When monoclinic TaPt2Se3Te3 (space group Cm) (external pressure of 8 GPa) is calculated with HSE06+D3(BJ), the theoretical bandgap is 0.0 eV. We ran MACE-MPA-0 (machine-learned potential) on trigonal Ni2CuIn2 (space group P3m1) and found that its E_f is -0.1 eV atom⁻¹. When ferroelectric orthorhombic ZrO2 is calculated with DD-RSH-CAM, the theoretical smallest direct gap is 6.652 eV. When ZrO2 (monoclinic, P21/c) is measured, the smallest direct gap is 5.3 eV (electron energy loss spectroscopy). We ran DFT-PBEsol on hexagonal PuIr3B2 (space group P6/mmm) ((0001) in-plane biaxial strain of +1.6%) and found that its net magnetization is 0.9 Bohr magnetons per atom. When triclinic C6Cl4F8N2O6 (space group P-1) is calculated with DFT (LDA) (remark: doubtful: it includes the strain energy of another functional's geometry), the E_f is -1.0 eV atom⁻¹. When Ca2CrO4 (space group I4/mmm) is calculated with PBEsol+DMFT, the long-time d-shell moment in the paramagnet (maximum over sites) is 1.736 μB, the max. d-shell μ_inst is 2.277 μB and the quasiparticle mass renormalisation is 3.478. We ran DFT-PBEsol on Y4AlS3 (space group I4/mmm) (on the lattice of Y4InS3) and found that its theoretical bandgap is 0.0 eV. We ran LDA+U on FeWO4Cl (space group Pmmn) (spins 90° spiral) and found that its net magnetization is 0.0 Bohr magnetons per atom. We ran DFT (r2SCAN) on CaPd4In2Sn (space group R-3m) and found that its E_f is -0.6 eV atom⁻¹. We ran DFT (r2SCAN) on 6H-Ba4Ta2O9 (space group P63/m) (-1.2% strain applied along the [1-100] axis) and found that its theoretical smallest direct gap is 4.554 eV. When monoclinic Pb3SnS4 (space group C2/c) (-0.5% strain applied along the [001] axis) is calculated with hybrid DFT (HSE06), the length of lattice vector a is 14.56 Å, the lattice constant b is 8.397 Å, the cell length c is 7.224 Å, the calculated density is 6.931 g/cc, the mean nearest-neighbour distance is 2.930 Å and the ⟨ε_⊥⟩ is 0.155 %. We ran DFT-PBEsol on trigonal Ta3V7FeAl (space group P3m1) and found that its E_f is -0.1 eV atom⁻¹.